3R-AgCrO2: calculated and measured properties

Lattice constant c. Measurements give 18.51 Å (delafossite type, X-ray diffraction) and 18.511 Å. Calculations give 20.87 Å with PBEsol and 18.56 Å with r2SCAN.

Lattice constant a. In the lab it is 2.984 Å and 2.983 Å (295 K, powder XRD). Calculations give 2.846 Å with PBEsol and 2.995 Å with r2SCAN.

Density. Experiment gives 6850 kg/m³, or 6.85 g/cm³ and 6.63 g/cm³ (delafossite type). Calculations give 6.63 g/cm³ with r2SCAN+U, 6.7 g/cm³ with r2SCAN, 6.78 g/cm³ with r2SCAN+rVV10, 6.528 g/cm³ with PBEsol, 6.57 g/cm³ with PBE and 6.74 g/cm³ with r2SCAN+U+rVV10.

Volume. Experiment gives 11.90 Å³/atom (diffraction). Calculations give 12.13 Å³/atom with PBE, 11.73 Å³/atom with PBEsol, 11.89 Å³/atom with r2SCAN, 12.65 Å³/atom with SevenNet-l3i5 (machine-learned potential), 12.02 Å³/atom with r2SCAN+U, 11.97 Å³/atom with rSCAN, 11.82 Å³/atom with r2SCAN+U+rVV10 and 11.75 Å³/atom with r2SCAN+rVV10.

Band gap. Measurements give 1.68 eV. Calculations give 1.93 eV with r2SCAN+U+rVV10, 2.04 eV with r2SCAN+U, 1.30 eV with rSCAN, 3.51 eV with PBE0, 2.48 eV with GW (G0W0@r2SCAN), 0.00 eV with PBEsol, 1.61 eV with r2SCAN+rVV10, 2.99 eV with HSE06, 0.42 eV with WC, 1.61 eV with r2SCAN, 0.00 eV with PBE and 3.43 eV with G0W0@HSE06.

Direct gap. In the lab it is 2.9 eV (smallest direct gap, powder, diffuse reflectance). Calculations give 2.76 eV with GW (G0W0@r2SCAN), 2.06 eV with r2SCAN+U+rVV10, 1.77 eV with r2SCAN, 2.53 eV with r2SCAN+U, 1.03 eV with PBE, 3.08 eV with HSE06 and 1.77 eV with r2SCAN+rVV10.